Simulation summary

CuPt-ordered In$_{0.5}$Ga$_{0.5}$As / HSE06 hybrid DFT / theoretical direct band gap: 0.43 eV [experiment: In0.5Ga0.5As (alloy, F-43m): band gap 0.72 eV (polycrystal, 300 K, direct, n = 5e16 to 2.5e18 cm-3, photoconductivity)]
RbLi3TiSe4 [P-43m] / HSE06 hybrid DFT / theoretical direct band gap: 3.61 eV
YCuTe2 [P63mc] / HSE06 hybrid DFT / theoretical direct band gap: 1.91 eV
O$_8$ScSe$_2$V [P2$_1$/c] / HSE06 hybrid DFT / theoretical direct band gap: 4.15 eV
brannerite-type O$_6$V$_2$Zn / HSE06 hybrid DFT / theoretical direct band gap: 3.85 eV [experiment: smallest direct gap 2.6 eV (powder, diffuse reflectance)]
O$_4$Se$_3$Sm$_4$ [Amm2] / HSE06 hybrid DFT (remark: 4f levels left out) / theoretical direct band gap: 2.16 eV [experiment: band gap 1.9 eV (diffuse reflectance)]
Cl$_6$LiTl$_2$Y [Fm$\bar{3}$m] / HSE06 hybrid DFT / theoretical direct band gap: 5.33 eV
FePS [P2$_1$/c] / HSE06 hybrid DFT / theoretical direct band gap: 1.59 eV
NaO$_3$Pa [R3c] / HSE06 hybrid DFT / theoretical direct band gap: 5.15 eV
N2O5 [C2/c] / HSE06 hybrid DFT / theoretical direct band gap: 5.98 eV
CeNa$_2$O$_3$ [C2/m] / HSE06 hybrid DFT / theoretical direct band gap: 4.34 eV
BiCsTe$_4$ [P4/nbm] / HSE06 hybrid DFT / theoretical direct band gap: 0.66 eV
Br$_3$GeIn [R$\bar{3}$] / HSE06 hybrid DFT / theoretical direct band gap: 3.35 eV
Cs2SnI4 [I4/mmm] / HSE06 hybrid DFT / theoretical direct band gap: 1.17 eV
K4MgSb2 [R-3m] / HSE06 hybrid DFT / theoretical direct band gap: 1.26 eV
Br$_4$F$_4$SnSr$_3$ [P4mm] / HSE06 hybrid DFT / theoretical direct band gap: 4.31 eV
BCsO$_2$ [R$\bar{3}$c] / HSE06 hybrid DFT / theoretical direct band gap: 5.63 eV
orthorhombic BaGeO$_3$ / HSE06 hybrid DFT / theoretical direct band gap: 5.58 eV
Bi2AlReO8 [Pm] / HSE06 hybrid DFT / theoretical direct band gap: 4.60 eV
tetragonal TlInTe2 [I4/mcm] / HSE06 hybrid DFT / theoretical direct band gap: 1.08 eV / theoretical fundamental gap including spin–orbit effects: 0.84 eV [experiment: band gap 0.86 eV (indirect)]
cubic Na$_3$S$_4$Sb / HSE06 hybrid DFT / theoretical direct band gap: 3.14 eV
BiIS [P3m1] / HSE06 hybrid DFT / theoretical direct band gap: 2.62 eV [experiment: BiIS (Pnma): smallest direct gap 1.63 eV (room-temperature photoluminescence peak)]
BiCl$_4$Tl [P2/c] / HSE06 hybrid DFT / theoretical direct band gap: 4.23 eV
AgBr$_6$Cs$_2$Sb double perovskite / HSE06 hybrid DFT / theoretical direct band gap: 2.66 eV
AsI$_6$Sb [R3] / HSE06 hybrid DFT / theoretical direct band gap: 2.57 eV
cubic antiperovskite HNa$_3$Te / HSE06 hybrid DFT / theoretical direct band gap: 3.74 eV
Cs2GeO3 [Cmcm] / HSE06 hybrid DFT / theoretical direct band gap: 4.82 eV
C$_2$O$_6$Y$_2$ [C2/m] / r2SCAN meta-GGA / theoretical direct band gap: 3.14 eV
BeHLi$_2$Sb [R3m] / HSE06 hybrid DFT / theoretical direct band gap: 3.01 eV / theoretical density: 3.17 g/cm^3 / E$_{hull}$ (compound itself excluded from the hull): 60 meV atom⁻¹
Ag2BeTe2 [P-4m2] / HSE06 hybrid DFT / theoretical direct band gap: 1.01 eV
K3AcI6 [C2] / r2SCAN+rVV10 / theoretical direct band gap: 4.41 eV
NaMnBi [Cmcm] / HSE06 hybrid DFT / theoretical direct band gap: 0.97 eV